{"formula": "Sn3Si2GeO12", "sg": "P1, #1", "xc": "PBE+D3", "remark": "doubtful: it includes the strain energy of another functional's geometry", "ΔEf [eV atom⁻¹]": -1.8}
{"formula": "Ga3P2As", "sg": "P3m1, #156", "xc": "WC", "ΔEf [eV atom⁻¹]": -0.4}
{"formula": "KGaOSe", "sg": "Pmm2, #25", "xc": "PBEsol", "ΔEf [eV atom⁻¹]": -1.2}
{"formula": "epsilon-FeSi-type nickel monosilicide", "xc": "LDA", "remark": "doubtful: it includes the strain energy of another functional's geometry", "ΔEf [eV atom⁻¹]": -0.4, "expt.": "NiSi (Pnma): formation enthalpy -86.3 kJ/mol"}
{"formula": "Ag5HgSbO6", "sg": "P-31c, #163", "xc": "TPSS", "remark": "doubtful: it includes the strain energy of another functional's geometry", "ΔEf [eV atom⁻¹]": -0.5}
{"formula": "TaWTe4", "case": "sheet", "xc": "r2SCAN", "remark": "doubtful: it includes the strain energy of another functional's geometry", "ΔEf [eV atom⁻¹]": -0.2}
{"formula": "ordered W0.5Mo0.5", "sg": "Cmmm, #65", "xc": "PBE", "ΔEf [eV atom⁻¹]": 0.0}
{"formula": "KSc2AgS4", "sg": "P2/m, #10", "xc": "PBE", "remark": "doubtful: it includes the strain energy of another functional's geometry", "ΔEf [eV atom⁻¹]": -1.5}
{"formula": "Cu2InAlO5", "sg": "P63/mmc, #194", "xc": "r2SCAN", "ΔEf [eV atom⁻¹]": -1.6}
{"formula": "ordered SnS0.5Se0.5", "sg": "Amm2, #38", "xc": "PBE", "remark": "doubtful: it includes the strain energy of another functional's geometry", "ΔEf [eV atom⁻¹]": -0.4}
{"formula": "beta-quartz silicon dioxide", "xc": "WC", "remark": "doubtful: it includes the strain energy of another functional's geometry", "ΔEf [eV atom⁻¹]": -2.8, "expt.": "SiO2 (alpha quartz, P3121): formation enthalpy -910.94 kJ/mol, or -3.1471 eV/atom"}
{"formula": "Sb2S3", "sg": "C2/m", "xc": "PBE+D3", "ΔEf [eV atom⁻¹]": -0.3, "expt.": "Sb2S3 (amorphous): formation enthalpy -147 kJ/mol (298 K)"}